CaF2-type cobalt disilicide by r²SCAN → average energy of a set of vacancies 1.84 eV
Ag2Cd3Cl8 (space group C2/m) by r2SCAN+rVV10 → total magnetic moment per atom 0.00 μB/atom
ThIr5 (space group P6/mmm) by r²SCAN → atomic volume 17.6 Å^3/atom; vs expt.: volume 17.48 Å³/atom (diffraction)
monoclinic O₁₀U₂Y₃ (space group C2/m, monoclinic) by r2SCAN, with PBEsol+U's ε∞ → top of the phonon spectrum at Γ with the LO–TO correction applied 935 cm^-1